DFT results

Crystal; Space group; System; Functional; Remark; Result; measured
Bi2Ba6SbBr3; C2/m, monoclinic; -; HSE; -; calculated E_g 1.43 eV; -
SbAsTe3; Cm, monoclinic; -; HSE06+D3(BJ); -; electron effective mass m* 0.19 m0; -
SnIn; P4/mmm, tetragonal; pressure: 3 GPa; HSE; -; calculated E_g 0.00 eV; SnIn (phase not stated) at ambient pressure: band gap = 0 eV (a metal, no gap)
AsP3; P-3m1, trigonal; -; r²SCAN; doubtful: it includes the strain energy of another functional's geometry; mixing energy relative to P and As in the P-3m1 structure 17.07 meV per atom; -
PtSiGe; Pmn2_1, orthorhombic; -; TPSS; -; ΔH_f -0.37 eV atom⁻¹; -
Zr4Au3In; P4/mmm; -; DFT-LDA; -; average volume per atom 18.9 Å^3/atom; -
Na2CsSb; Fm-3m, cubic; -; GGA-PBEsol; doubtful; static dielectric constant κ 25.5; -
Zn3MgSe2Te2; Cm, monoclinic; -; GGA-PBEsol; doubtful; "mean high-frequency relative permittivity 7.364; long-wavelength refractive index n_∞ averaged over polarisation directions 2.714"; -
NiO; P3m1; -; BEEF-vdW; -; average volume per atom 11.6 Å^3/atom; NiO (Fm-3m): volume = 9.08 Å³/atom (diffraction)
Nb2SrBa2O8; R-3m, rhombohedral; at the lattice parameters of Ba2SrV2O8; HSE; -; calculated E_g 6.17 eV; -
MnHf3O; Pm-3m, cubic; -; HSE; -; ΔH_f -0.94 eV atom⁻¹; -
KLi2BP2; I4/mmm; -; TASK; doubtful; electron effective mass m* 0.55 m0; -